Simulation summary

[r2SCAN+rVV10] BiSb2AsO6 [P21]: volume = 16 Å³ per atom
[r²SCAN] calciotantite (CaTa4O11): theoretical band gap = 4.1 eV; vs experimental value: band gap 4.4 eV (powder)
[PBEsol] Pt8Si [Cmmm]: density = 19.34 g/cm³, states at Fermi level = 1.25 per eV per atom
[HSE06] InTe [R-3m]: formation energy = -0.5 eV per atom; vs experimental value: InTe (I4/mcm): formation enthalpy -17.2 kcal/mol, or -0.373 eV/atom (298 K)
[r2SCAN+rVV10, without spin-orbit coupling] MgAl2Te4 [R-3m]: electron effective mass = 0.34 electron masses
[isotropic Eliashberg theory in PBEsol] ZrNbC2 [P63/mmc]: superconducting temperature by isotropic Eliashberg theory = 27.5 K
[r2SCAN+rVV10, from the Fermi surface] Sn2As [P-3m1]: mean plasma frequency = 8.62 eV
[HSE06+D3] LiPS2 [C2/c]: magnetic moment = 0.0 μB per atom
[strained cells' stresses (r2SCAN)] LiIrS2 [P-3m1], temperature: 300, bands: hse06, carriers: holes, doping: 19: longitudinal modulus, as AMSET was given it = 143 GPa
[r2SCAN+rVV10] TlNbOF4 [Pbcm]: density = 5.89 g/cm³, energy above competing phases = -9 meV/atom, cohesive energy = 5.19 eV/atom
[PBEsol] Os2Au3GaAl2 [P4/mmm]: phonon-limited resistivity at 300 K = 11 μΩ cm
[HSE06] MgGe3Te4 [R3m]: theoretical band gap = 0.7 eV